First-principles data

At the r2SCAN+SOC level, TaNbP2 (Pmma) shows an electronic DOS in a window of about ±0.2 eV centered on the Fermi energy of 0.560 states/eV per atom.
At the PBE level, Ti$_{3}$NbSi$_{4}$ (Pmmm) (ε$_{biax}$ = +1.5% in the (100) plane) shows a lattice parameter a of 3.538 Å, a cell length b of 4.471 Å, a unit-cell parameter c of 7.696 Å, a density ρ of 4.759 g/cm³, a mean nearest-neighbour (NN) spacing of 2.606 Å and a shortest center-to-vertex distance in the Si coordination polyhedron of 2.589 Å.
At the GFN1-xTB (tight binding) level, AlGa$_{5}$N$_{6}$ (R3) shows an elastic constant C$_{44}$ of 41.65 GPa, a Poisson's ratio (Hill) of 0.274, an empirically estimated Vickers hardness of 7.852 GPa, a longitudinal sound velocity v$_{l}$ (polycrystalline) of 5.806 km/s, a polycrystalline transverse sound velocity of 3.241 km/s and a Debye temperature (elastic) of 458.6 K.
According to PBE, Bi$_{2}$ZnSr$_{2}$ (Ibam) (uniaxially strained by +2.4% along [001], zero transverse strain) has a strain energy per atom of 2.896 meV/atom and a uniaxial stress (tension positive) of 1.151 GPa.
At the MACE-MPA-0 (machine-learned potential) level, In$_{2}$Zr$_{3}$Ba$_{3}$C$_{2}$ (P$\bar{4}$m2) shows a heat of formation of 0.1 eV per atom.
According to r2SCAN0, AlInSc$_{2}$N$_{4}$ (Pmmm) ((001) biaxial strain, ε$_{∥}$ = +1.5%, ε$_{⊥}$ = 0) has a calculated energy band gap of 3.0 eV.
At the PBE+U level, Co$_{4}$YCaO$_{7}$ (C2) shows a largest single-site spin moment (m$_{max}$) of 2.770 μB.
According to PBE, HfN (Fm-3m) (on the lattice of TiN) has a compression modulus of 553 GPa. In the lab, unstrained HfN (rock salt, Fm-3m) shows a bulk modulus of 306 GPa.
At the LDA level, rocksalt ZrC (Fm$\bar{3}$m) shows a density ρ of 6.828 g/cm³, a mean nearest-neighbour (NN) spacing of 2.324 Å, a lattice parameter a of 4.648 Å and a mean distance between the zirconium site and the 6 closest atoms of 2.324 Å. Experiment gives it a density of 6.56 g/cm³ (cubic, theoretical density) and a = 4.693 Å.
At the PBEsol level, MgGe$_{3}$O$_{7}$ (C2) (remark: doubtful) shows a directional harmonic mean hole mass ⟨1/m$_{h}$*⟩⁻¹ of 5.286 m_0.
At the PET-OMat-S (machine-learned potential) level, RbCs$_{3}$Cl$_{4}$ (Cmmm) (ordering with Cmmm symmetry, 42% of pairs unlike) shows a heat of formation of -2.1 eV per atom.
At the r2SCAN level, Ti$_{2}$LaCaO$_{6}$ (Fm$\bar{3}$m) shows an electronic DOS in a window of about ±0.2 eV centered on the Fermi energy of 0.262 states/eV per atom.
At the PBEsol level, TiC (Fm-3m) (on the lattice of ZrC) shows an electronic DOS in a window of about ±0.2 eV centered on the Fermi energy of 0.186 states/eV per atom, a mean Fermi velocity ⟨v$_{F}$⟩ of 5.167 10⁵ m/s, a Drude plasma energy ħω_p averaged over directions of 3.230 eV and a product of resistivity and electron mean free path, averaged over directions of 25.97 10⁻¹⁶ Ω m².
According to r2SCAN, In$_{8}$P$_{7}$As (Cm) (ε$_{biax}$ = -2% in the (010) plane) has a lattice parameter a of 14.23 Å, a cell length b of 8.510 Å, a unit-cell parameter c of 7.116 Å, a density ρ of 4.946 g/cm³, a mean nearest-neighbour (NN) spacing of 2.531 Å and a shortest center-to-vertex distance in the P coordination polyhedron of 2.523 Å.
According to PBEsol, SnZrPb$_{2}$O$_{6}$ (Amm2) (ε$_{biax}$ = -1% in the (100) plane) has an effective mass of electrons of 0.45 m_0.
At the optB88-vdW level, InSbSe$_{2}$Te (R3m) shows a heat of formation of -0.3 eV per atom.